Computed values

| Formula | Symmetry | Case | Theory | Remark | Result | observed |
|---|---|---|---|---|---|---|
| ZnAuNiSr | R3m | - | BLYP | - | V/N 22.8 Å³/atom | - |
| MgAg2Cu | I4/mmm | - | HSE12s | without LO-TO splitting | ω_max(Γ) 244 cm^-1 | - |
| NaGeSb | P6₃mc | - | GW (G0W0@HSE06) | - | computed energy band gap 0.67 eV | - |
| Al₃GdLa₂Te₆ | P1 | - | DFT-r2SCAN | - | compression modulus 51 GPa | - |
| TiSi | P4/mmm | - | DFT-PBEsol | doubtful | D(E) averaged from about 0.2 eV below to about 0.2 eV above E_F 0.517 states/eV per atom | - |
| Ta2AuZn | Cmm2 | - | rSCAN | - | computed energy band gap 0.00 eV | - |
| Y₄TeSe₃At₄ | Cm | - | rev-vdW-DF2 | - | orientationally averaged effective hole mass (harmonic average) 0.487 m0 | - |
| AlAgSc | Amm2 | - | DFT (LDA) | - | D(E) averaged from about 0.4 eV below to about 0.4 eV above E_F 0.700 states/eV per atom | - |
| Ni₂MgSi₂ | I4/mmm | - | PET-OMat-S (machine-learned potential) | - | elastic stiffness constant C44 14.03 GPa; ν (Hill average) 0.411; polycrystalline longitudinal elastic wave velocity v_l 5.751 km s⁻¹; transverse acoustic velocity v_T in polycrystalline form 2.238 km s⁻¹; elastic-constant Debye temperature T_D 312.1 K | - |
| TaGa₂SbO₈ | Cmmm | - | DFT (LDA) | doubtful: it includes the strain energy of another functional's geometry | formation energy per atom -2.33 eV atom⁻¹ | - |
| AuAg₂SF₂ | C2/c | - | DFT-PBEsol | - | V/N 16.4 Å³/atom | - |
| BiAgCd | P6₃mc | in the SrAgBi lattice | DFT-PBEsol | - | average nearest-neighbor distance 2.846 Å; mean distance between the cadmium site and the 14 closest atoms 3.757 Å | - |
| Mo₂HfSi₆ | C222 | - | DFT-r2SCAN | doubtful | electron-phonon coupling strength λ 0.197; electron mean free path λ (300 K) 10.12 nm | - |
| KAs | Cmcm | - | DFT-PBEsol | doubtful | mean Fermi speed 5.376 10⁵ m/s | - |
| SnZnPAs | I2₁2₁2₁ | - | HISS | - | computed energy band gap 1.64 eV | - |
| AlZnSbS | R3m | - | PET-OMat-S (machine-learned potential) | - | lowest optical-branch frequency at the BZ center (negative for an imaginary mode) 53.17 cm^-1 | - |
| PtRbCsH₂ | R3m | - | DFT-PBEsol | - | lowest optical-branch frequency at the BZ center (negative for an imaginary mode) 53.80 cm^-1; one-third of the trace of the high-frequency dielectric tensor 3.457; orientationally averaged refractive index in the long-wavelength limit 1.859; refractive index difference n_e − n_o -0.088 | - |
| Sn3PbSi2 | Imm2 | - | BEEF-vdW | - | V/N 32.4 Å³/atom | - |
| L21 AlCo₂Ti | - | +1% axial strain in the [110] direction | DFT-r2SCAN | - | D(E) averaged from about 0.2 eV below to about 0.2 eV above E_F 0.296 states/eV per atom; mean Fermi speed 4.518 10⁵ m/s; degree of spin polarisation around E_F 98.68 %; max. atomic spin moment m_s 0.824 μB; strain energy 1.186 meV atom⁻¹; uniaxial stress (+ tensile, − compressive) 3.025 GPa | unstrained AlCo2Ti (Fm-3m): ordered moment = 0.35 μB (for Co) |
| antiperovskite ZnNi₃C | - | (001) biaxial strain, ε = +0.8% | DFT-r2SCAN | - | lowest optical-branch frequency at the BZ center (negative for an imaginary mode) 144.6 cm^-1 | - |
| Al₅PSb₄ | I-4 | (001) biaxial strain, ε = -2.4% | DFT-r2SCAN | - | V/N 26.7 Å³/atom | - |
| ScGaCu₂S₄ | I-42m | - | DFT (LDA) | - | average electron effective mass 0.78 m0 | - |
| Cu2HgGeTe2SSe | Cm | +1.2% uniaxial strain along [001] | DFT-HSE06 | - | V/N 25.4 Å³/atom | - |
| RhV | Cmmm | (100) biaxial strain, ε = +4.5% | vdW-DF | - | D(E) averaged from about 0.2 eV below to about 0.2 eV above E_F 0.860 states/eV per atom; mean Fermi speed 2.407 10⁵ m/s; strain energy 48.73 meV atom⁻¹; ⟨σ_∥⟩ (tension positive) 11.57 GPa | - |